Within r²SCAN, GaBSi4P2 in I-4, #82 is found to have a volume per atom of 17.5 Å³/atom. Si2CN4 in Aea2, #41 was studied in PBEsol, where its volume per atom equals 13.4 Å³/atom. Within BEEF-vdW, Zr3NiGe2Si2 in Pmm2 (at 15 GPa) is found to have a volume per atom of 15.7 Å³/atom. Mg2Pd5Ag3Au2 in Cm, #8 was studied in EAM (force field), where its volume per atom equals 16.5 Å³/atom. Li2MnAlO4 in Pmn21, #31 was studied in rSCAN, where its volume per atom equals 10.3 Å³/atom. MnPt3Ni4 in P4/mmm, #123 (under biaxial strain of +0.5% in the (001) plane) was studied in PET-OMat-S (machine-learned potential) (remark: not the ground state), where its volume per atom equals 13.1 Å³/atom. Within MACE-MPA-0 (machine-learned potential), Au4Ag4Cd in I4/mmm is found to have a volume per atom of 18.3 Å³/atom. YCu2Sn2 in P4/nmm, #129 (under biaxial strain of +2% in the (001) plane) was studied in HSE12s, where its volume per atom equals 20.9 Å³/atom. Within PBEsol+U, Cs2NpCl6 in Fm-3m is found to have a volume per atom of 32.7 Å³/atom. As measured, TiS2 (P-3m1) has a volume of 19.14 Å³/atom (diffraction). 1T-titanium disulphide in P-3m1, #164 was studied in LDA, where its volume per atom equals 17.2 Å³/atom. Experiment gives C7BrF4N (Pna21) at ambient pressure a volume of 14.34 Å³/atom (180 K, diffraction). C7BrF4N in Pna21 (at 1 GPa) was studied in LDA, where its volume per atom equals 12.1 Å³/atom. Experimentally, unstrained NbC (Fm-3m) has a volume of 11.16 Å³/atom (diffraction). rock-salt NbC in Fm-3m (+0.8% biaxial strain in the (110) plane) was studied in r²SCAN, where its volume per atom equals 11.4 Å³/atom. Ni3Te4 in R-3m was studied in rev-vdW-DF2, where its volume per atom equals 21.0 Å³/atom. Within PET-OMAD-S (machine-learned potential), Ag6AlGa3 in Cm is found to have a volume per atom of 16.4 Å³/atom. Pd5Cu in P4/mmm, #123 was studied in PBEsol, where its volume per atom equals 14.0 Å³/atom. Ru4PtNi in Cm (Cm order with 38% unlike pairs) was studied in PBEsol, where its volume per atom equals 13.2 Å³/atom. TaCrW2C3 in R3m, #160 (P = 6 GPa) was studied in r²SCAN, where its volume per atom equals 10.8 Å³/atom. Within HSE06, FrCsPtH2 in I4mm, #107 is found to have a volume per atom of 27.8 Å³/atom. Within r²SCAN, Sc5Ir4Pd in P4/mmm, #123 is found to have a volume per atom of 16.9 Å³/atom. Ca2Al2Te5 in P-3m1, #164 (under biaxial strain of +1.6% in the (0001) plane) was studied in PBEsol+D3(BJ), where its volume per atom equals 31.1 Å³/atom. HfTi2GeO8 in Cmmm, #65 was studied in r²SCAN, where its volume per atom equals 10.7 Å³/atom. Within r2SCAN+D3(BJ), K2SiH6 (potassium hexahydridosilicate) in Fm-3m, #225 is found to have a volume per atom of 12.3 Å³/atom. ZrPt4S7Se3 in P3m1, #156 (under biaxial strain of -0.8% in the (0001) plane) was studied in r2SCAN+rVV10, where its volume per atom equals 20.0 Å³/atom. Mg3STe2 in P3m1, #156 was studied in r²SCAN, where its volume per atom equals 29.7 Å³/atom. MgCd2Te3 in Cc, #9 (+0.5% uniaxial deformation along [010]) was studied in HSE06, where its volume per atom equals 34.8 Å³/atom. Within PET-MAD-S 1.6 (machine-learned potential), In3Ga4BSb8 in P3m1, #156 (+1.2% uniaxial deformation along [11-20]) is found to have a volume per atom of 29.9 Å³/atom. Mg2ScVO6 in R3, #146 was studied in PBEsol, where its volume per atom equals 10.3 Å³/atom. Within PBEsol, Pt4Cu3AgBi8 in P-3m1, #164 is found to have a volume per atom of 22.3 Å³/atom. Fe4PtPdNi2 in Cmmm (at 10 GPa) was studied in r²SCAN, where its volume per atom equals 12.0 Å³/atom. When BaAg2 (Imma) is measured, the volume is 28.16 Å³/atom (diffraction). Within PBEsol, BaAg2 in P6/mmm, #191 is found to have a volume per atom of 28.2 Å³/atom. Fe6O in P-31m, #162 was studied in PBEsol, where its volume per atom equals 10.6 Å³/atom. TaPt2Pd in Pmmn, #59 was studied in r²SCAN, where its volume per atom equals 15.5 Å³/atom.